GeSi<sub>3</sub>C (P1, #1), substitutional O impurity at the C site (next to 3 Ge and 1 Si), 1 in 6 by GGA-PBEsol -> unit-cell parameter a 3.614 Å, b-axis lattice constant 5.023 Å, cell parameter along the c axis 9.436 Å, average bond length at the dopant site (4 nearest neighbors) 2.187 Å, ΔV<sub>atom</sub>/V<sub>atom</sub> -0.079 %
SnSi<sub>3</sub>Ge<sub>4</sub> (P1, #1) by r²SCAN -> unit-cell parameter a 4.014 Å, b-axis lattice constant 6.958 Å, cell parameter along the c axis 6.971 Å
Zr4CdSnC2 (P-6m2), Bi substituting for Sn, 1 in 4 by LDA -> unit-cell parameter a 3.314 Å, cell parameter along the c axis 14.67 Å, average bond length at the dopant site (12 nearest neighbors) 3.197 Å, ΔV<sub>atom</sub>/V<sub>atom</sub> 0.387 %
MgZnO<sub>2</sub> (Pmc2<sub>1</sub>, #26) by r²SCAN -> unit-cell parameter a 3.265 Å, b-axis lattice constant 5.614 Å, cell parameter along the c axis 5.153 Å
PdNi (Pmmn, #59) by GGA-PBE -> unit-cell parameter a 2.701 Å, b-axis lattice constant 3.631 Å, cell parameter along the c axis 5.427 Å, density ρ 10.30 g/cm3, mean distance to the closest neighbouring atom 2.551 Å, closest atom–atom distance 2.551 Å
Ba<sub>2</sub>NbRuO<sub>6</sub> (Fm-3m, #225), substitutional La impurity at the Ba site, 1 in 8 by GGA-PBE -> unit-cell parameter a 8.133 Å, average bond length at the dopant site (12 nearest neighbors) 2.792 Å, ΔV<sub>atom</sub>/V<sub>atom</sub> -0.454 %
NbSe2, sheet by GGA-PBEsol -> unit-cell parameter a 3.421 Å, mean distance to the closest neighbouring atom 2.588 Å, distance between the outermost atomic planes 3.345 Å, mean Nb–neighbor distance (6 nearest neighbors) 2.588 Å
ZnAl<sub>2</sub>O<sub>4</sub> spinel by GGA-PBE -> unit-cell parameter a 8.177 Å [experiment: a = 8.1 Å (H1_1 (spinel type), diffraction)]
Mg<sub>2</sub>CdZnS<sub>4</sub> (R3m, #160) by r²SCAN -> unit-cell parameter a 3.987 Å, cell parameter along the c axis 39.23 Å
α-PbO (P4/nmm) by rev-vdW-DF2 -> unit-cell parameter a 4.033 Å [experiment: a = 3.967, c = 4.992 Å (2 K, diffraction)]
ZrBeSi (P63/mmc) by GGA-PBEsol -> unit-cell parameter a 3.715 Å, cell parameter along the c axis 7.158 Å [experiment: a = 3.71, c = 7.19 Å (filled NiAs type, X-ray diffraction)]
In<sub>2</sub>Ga<sub>4</sub>AsSb<sub>5</sub> (Pm, #6), substitutional Sn impurity at the In site (next to 4 Sb), 1 in 4 by GGA-PBEsol -> unit-cell parameter a 7.575 Å, b-axis lattice constant 4.392 Å, cell parameter along the c axis 10.76 Å, average bond length at the dopant site (4 nearest neighbors) 2.805 Å, ΔV<sub>atom</sub>/V<sub>atom</sub> 1.015 %
LiRhO<sub>2</sub> (I4<sub>1</sub>/amd, #141), substitutional Cd impurity at the Li site, 1 in 8 by GGA-PBE -> unit-cell parameter a 6.152 Å, cell parameter along the c axis 8.717 Å, average bond length at the dopant site (6 nearest neighbors) 2.301 Å, ΔV<sub>atom</sub>/V<sub>atom</sub> 4.921 %
InGaPAs (C222, #21), under -2.4% of biaxial strain in the (110) plane (on the ordered crystal's own axes) by GGA-PBE -> unit-cell parameter a 5.696 Å, b-axis lattice constant 5.968 Å, cell parameter along the c axis 11.46 Å
FePt<sub>2</sub>Ni<sub>3</sub> (P4/mmm, #123), substitutional Ag impurity at the Pt site, 12.5% Ag by GGA-PBEsol -> unit-cell parameter a 2.638 Å, cell parameter along the c axis 10.59 Å, average bond length at the dopant site (12 nearest neighbors) 2.650 Å, ΔV<sub>atom</sub>/V<sub>atom</sub> 0.305 %
BaSrTi<sub>2</sub>O<sub>6</sub> (Amm2, #38) by r²SCAN -> unit-cell parameter a 7.891 Å, b-axis lattice constant 5.613 Å, cell parameter along the c axis 5.625 Å
SnMgO2 (P4/nmm) by GGA-PBE -> unit-cell parameter a 3.129 Å, cell parameter along the c axis 11.66 Å, density ρ 5.090 g/cm3, mean distance to the closest neighbouring atom 2.157 Å, closest atom–atom distance 2.075 Å
ScBi<sub>2</sub>FeO<sub>6</sub> (R3, #146), substitutional Cd impurity at the Bi site (site 2 of 2), 1 in 6 by GGA-PBEsol -> unit-cell parameter a 5.598 Å, cell parameter along the c axis 13.89 Å, average bond length at the dopant site (6 nearest neighbors) 2.383 Å, ΔV<sub>atom</sub>/V<sub>atom</sub> -2.865 %
2H-WSSe by r²SCAN+D3(BJ) -> unit-cell parameter a 3.233 Å, cell parameter along the c axis 12.71 Å
BiSbS<sub>3</sub> (Cm, #8) by PBE+D3(BJ) -> unit-cell parameter a 14.30 Å, b-axis lattice constant 3.845 Å, cell parameter along the c axis 8.826 Å, density ρ 5.859 g/cm3, mean distance to the closest neighbouring atom 2.579 Å, lattice angle β of the conventional cell 94.16 °
Mg<sub>3</sub>Zn<sub>5</sub>O<sub>8</sub> (P3m1, #156) by GGA-PBEsol -> unit-cell parameter a 3.259 Å, cell parameter along the c axis 20.63 Å
SnGeSi (P-3m1, #164), substitutional B impurity at the Si site, 1 in 8 by GGA-PBEsol -> unit-cell parameter a 4.074 Å, cell parameter along the c axis 10.22 Å, average bond length at the dopant site (4 nearest neighbors) 2.179 Å, ΔV<sub>atom</sub>/V<sub>atom</sub> -3.702 %
B33 ZrNi, substitutional Mn impurity at the Ni site, 8.33% Mn by GGA-PBEsol -> unit-cell parameter a 3.241 Å, b-axis lattice constant 9.829 Å, cell parameter along the c axis 4.047 Å, average bond length at the dopant site (9 nearest neighbors) 2.656 Å, ΔV<sub>atom</sub>/V<sub>atom</sub> -0.277 %
Hf<sub>3</sub>ZrC<sub>4</sub> (Pmmm, #47) by r²SCAN -> unit-cell parameter a 3.294 Å, b-axis lattice constant 4.658 Å, cell parameter along the c axis 6.588 Å
Li<sub>3</sub>BS<sub>3</sub> (Pnma, #62), substitutional Be impurity at the B site, 1 in 4 by GGA-PBEsol -> unit-cell parameter a 8.165 Å, b-axis lattice constant 9.822 Å, cell parameter along the c axis 6.171 Å, average bond length at the dopant site (3 nearest neighbors) 2.017 Å, ΔV<sub>atom</sub>/V<sub>atom</sub> -0.616 %
Ge (P-3m1), under -2% of biaxial strain in the (0001) plane by GGA-PBE -> unit-cell parameter a 3.983 Å, cell parameter along the c axis 6.738 Å
In<sub>4</sub>TeSe<sub>2</sub>S (P3m1, #156), substitutional P impurity at the Te site, 1 in 4 by PBE+D3(BJ) -> unit-cell parameter a 4.044 Å, cell parameter along the c axis 16.73 Å, average bond length at the dopant site (3 nearest neighbors) 2.519 Å, ΔV<sub>atom</sub>/V<sub>atom</sub> -2.439 %
LuScPCl (R3m, #160) by GGA-PBEsol -> unit-cell parameter a 3.811 Å, cell parameter along the c axis 18.78 Å, density ρ 6.038 g/cm3, mean distance to the closest neighbouring atom 2.623 Å, closest atom–atom distance 2.524 Å
In<sub>4</sub>GaAs<sub>2</sub>Sb<sub>3</sub> (Cm, #8), substitutional Zn impurity at the In site (site 3 of 4), 1 in 12 by r²SCAN -> unit-cell parameter a 14.63 Å, b-axis lattice constant 4.398 Å, cell parameter along the c axis 10.87 Å, average bond length at the dopant site (4 nearest neighbors) 2.590 Å, ΔV<sub>atom</sub>/V<sub>atom</sub> -2.224 %
CrNbC<sub>2</sub> (R-3m, #166) by GGA-PBE -> unit-cell parameter a 3.102 Å, cell parameter along the c axis 14.46 Å
SnGe<sub>2</sub> (P-3m1, #164) by GGA-PBE -> unit-cell parameter a 4.262 Å, cell parameter along the c axis 10.70 Å
ZnO (F-43m), Cl substituting for O, 6.25% Cl by GGA-PBEsol -> unit-cell parameter a 4.614 Å, average bond length at the dopant site (4 nearest neighbors) 2.397 Å, ΔV<sub>atom</sub>/V<sub>atom</sub> 4.174 %